In experiments on bulk GdNbO4 (monoclinic fergusonite, C2/c), the band gap is 4.93 eV (powder, UV-vis diffuse reflectance). According to HISS, tetragonal gadolinium niobate(101) surface (film thickness 14.2 Å) (remark: doubtful: the cells may differ in a second way, such as a distortion that only some of them made, so their differences needn't come from the stated change) has a calculated band gap E$_g$ of 5.88 eV.

According to DFT-PBEsol, orthorhombic Al$_2$BAs$_3$(010) surface in Imm2, #44 (film thickness 22.8 Å) has a calculated band gap E$_g$ of 0.51 eV.

In the lab, bulk K2Ag2GeSe4 (orthorhombic) shows a band gap of 2.0 eV. According to DFT-r2SCAN, the (010) surface of K2Ag2GeSe4 in Fddd (6.8 Å film) has a calculated band gap E$_g$ of 2.00 eV.

According to DFT (LDA), In6GaAs2PSb4 in Cm has a calculated band gap E$_g$ of 0.00 eV.

According to DFT (LDA), orthorhombic GaAl$_2$CuIr$_4$ in Fmm2, #42 has a calculated band gap E$_g$ of 0.00 eV.

According to HSE12, tetragonal W$_8$Nb(100) surface in I4/mmm, #139 (film thickness 14.3 Å) has a calculated band gap E$_g$ of 0.00 eV.

According to DFT-HSE06, a (11$\bar{2}$0)-oriented film of Au$_3$Pt (~7 Å thick ({110} of the parent cubic lattice), outermost Au replaced by Li) has a calculated band gap E$_g$ of 0.00 eV.

According to r2SCAN+rVV10, cubic Ga$_2$CoRu(110) surface in Fm$\bar{3}$m, #225 (film thickness 8.3 Å) has a calculated band gap E$_g$ of 0.00 eV.

At the BLYP level, monoclinic Cu$_4$SiGeTe$_6$ in Cm, #8 shows a calculated band gap E$_g$ of 0.00 eV.

At the DFT-r2SCAN level, monoclinic Co$_6$IrRuNb$_4$ in P2/m, #10 shows a calculated band gap E$_g$ of 0.00 eV.

According to DFT-r2SCAN, the (11-20) surface of SrHfP2 in R3m (7.6 Å film) has a calculated band gap E$_g$ of 0.57 eV.

According to DFT-PBEsol, a (100)-oriented film of In$_3$Au (about 10 Å thick, with silver in place of the outermost indium) has a calculated band gap E$_g$ of 0.00 eV.

At the DFT-HSE06 level, Pt3Ag2Cu2 in C2/m shows a calculated band gap E$_g$ of 0.00 eV.

According to DFT-HSE06, trigonal Sn$_2$CuPd in P$\bar{3}$m1, #164 has a calculated band gap E$_g$ of 0.00 eV.

According to HISS, the (110) surface of PbSn2S2Se in Cmc21 (11.3 Å film) (remark: doubtful: the cell's symmetry or starting geometry may have kept it from a lower structure) has a calculated band gap E$_g$ of 2.06 eV.

At the DFT-HSE06 level, monoclinic Sn$_2$InAu$_8$ in C2/m, #12 shows a calculated band gap E$_g$ of 0.00 eV.

According to DFT-HSE06, the (10-10) surface of Cs3ClBr2 in P-3m1 (4.3 Å film) has a calculated band gap E$_g$ of 4.35 eV.

According to DFT-HSE06, orthorhombic AlInBP$_3$ in Imm2, #44 has a calculated band gap E$_g$ of 1.20 eV.

According to DFT-HSE06, hexagonal InAuHf(11$\bar{2}$0) surface in P$\bar{6}$m2, #187 (film thickness 7.0 Å) has a calculated band gap E$_g$ of 0.00 eV.

According to SG4, the (11-20) surface of MgSn2As2 in R-3m (6.1 Å film) has a calculated band gap E$_g$ of 0.37 eV.

At the HSE12 level, rhombohedral Bi$_2$CaLi$_2$Na$_2$(11$\bar{2}$0) surface in R$\bar{3}$m, #166 (film thickness 9.9 Å) shows a calculated band gap E$_g$ of 1.18 eV.

According to DFT-HSE06, a (010)-oriented film of AgAu$_5$Sc$_6$ (~7 Å thick ({110} of the parent cubic lattice), outermost Au replaced by Li) has a calculated band gap E$_g$ of 0.00 eV.

According to DFT (LDA), the (001) surface of Ga2Al in P4/mmm (6.1 Å film) has a calculated band gap E$_g$ of 0.00 eV.

At the DFT-HSE06 level, monoclinic CuScSrTe$_3$ in P2$_1$/m, #11 shows a calculated band gap E$_g$ of 0.93 eV.

At the HSE12 level, a (100)-oriented film of BiCuO$_3$ (thickness ≈ 10 Å, indices referred to the ordered cell, Sb substituted for the outermost Bi) shows a calculated band gap E$_g$ of 0.00 eV.

At the TASK level, monoclinic Na$_4$SiCN$_4$ in C2/m, #12 shows a calculated band gap E$_g$ of 2.55 eV.

In the lab, bulk La2Sb (I4/mmm) shows a band gap of 0 eV (a metal, no gap). At the DFT-HSE06 level, tetragonal La$_2$Sb(101) surface in P4/nmm, #129 (film thickness 16.4 Å) shows a calculated band gap E$_g$ of 0.00 eV.

According to r2SCAN+rVV10, tetragonal Al$_2$ZnSc$_3$(110) surface in P4/mmm, #123 (film thickness 7.0 Å) has a calculated band gap E$_g$ of 0.00 eV.

At the DFT (LDA) level, WMoSSe3 in P21/m shows a calculated band gap E$_g$ of 0.89 eV.

According to HISS, orthorhombic FeSr$_2$O$_3$ in Immm, #71 has a calculated band gap E$_g$ of 2.22 eV.

At the DFT (LDA) level, trigonal CuNb$_2$CS$_2$(11$\bar{2}$0) surface in P3m1, #156 (film thickness 8.3 Å) shows a calculated band gap E$_g$ of 0.00 eV.

According to DFT-HSE06, tetragonal NiRhMg$_4$ in I422, #97 has a calculated band gap E$_g$ of 0.00 eV.